Calculated properties

According to HSE, AgCKO3 (space group #73) has a computed VBM–CBM gap of 3.79 eV.
At the DD-r2SCANH with spin-orbit coupling level, AlNbO4 (space group I41md) shows a computed VBM–CBM gap of 4.42 eV.
According to r2SCAN+U, Ni8O16TiZn7 (space group #166) has a computed VBM–CBM gap of 0.00 eV.
According to DD-r2SCANH with spin-orbit coupling, BaO5Ti2 (space group #5) has a computed VBM–CBM gap of 4.32 eV. As measured, BaO5Ti2 (C2) has an optical gap of 3.4 eV (roughly, at an unstated temperature, from the optical absorption edge, on a single crystal).
According to r²SCAN, In2O3 (space group Pnma) has a computed VBM–CBM gap of 0.90 eV. When In2O3 (Ia-3) is measured, the band gap is 2.8 eV (indirect).
According to HSEsol, ScCd8Al7Sb8Te8 (space group P1) has a computed VBM–CBM gap of 2.00 eV.
At the evGW0 level, zinc-blende GaAs (space group F-43m) shows a computed VBM–CBM gap of 1.52 eV. Experiment gives it a band gap of 1.43 eV (sphalerite, at Γ).
At the HSE level, wurtzite-stannite Cu2GeS4Zn (space group #31) shows a computed VBM–CBM gap of 1.78 eV. In the lab, Cu2GeS4Zn (Pmn21) shows a band gap of 2.0 eV (orthorhombic).
At the r2SCANh level, In31SbN32 (space group Pm-3m) shows a computed VBM–CBM gap of 0.00 eV.
At the an optimally tuned hybrid with spin-orbit coupling level, Li2MgZnN2 (space group R3m) shows a computed VBM–CBM gap of 3.02 eV.
According to HSE, Li2Nb4O11 (space group #15) has a computed VBM–CBM gap of 4.13 eV.
At the r2SCAN+rVV10 level, CaIn2Se4 (space group #166) shows a computed VBM–CBM gap of 0.38 eV.
At the HSE level, NaNbO3 (space group Pnma) shows a computed VBM–CBM gap of 3.63 eV. Experiment gives NaNbO3 (Pbcm) a band gap of 3.78 eV (295 K, spectroscopic ellipsometry).
According to r²SCAN, Dy2Sn2O7 (space group Fd-3m) (remark: 4f levels left out) has a computed VBM–CBM gap of 3.60 eV.
At the G0W0 with spin-orbit coupling level, stibnite S3Sb2 (space group #62) shows a computed VBM–CBM gap of 1.86 eV. In the lab, it shows a band gap of 1.7 eV (antimonite).
At the HSE level, ordered Hg0.8Cd0.2Te (space group #156) shows a computed VBM–CBM gap of 0.18 eV. In experiments on Hg0.8Cd0.2Te (alloy, F-43m), the band gap is 0.16 eV (298 K, optical absorption).